DFT results

crystal & space group & system & functional & volume [Å³/atom] & measured \\
\hline
Ga & P6/mmm & - & r²SCAN & 21.4 & Ga (Cmcm): volume 18.63 Å³/atom (220 K, diffraction) \\
orthorhombic Hf$_{2}$TiN$_{4}$ & Pnma & - & r²SCAN & 11.1 & - \\
rhombohedral PdScAlTe$_{5}$ & R$\bar{3}$m & no spin & r2SCAN+rVV10 & 28.9 & - \\
alpha-In$_{2}$Se$_{3}$ & P6$_{3}$mc & - & r2SCAN+rVV10 & 27.5 & In2Se3 (R-3m): volume 27.85 Å³/atom (diffraction) \\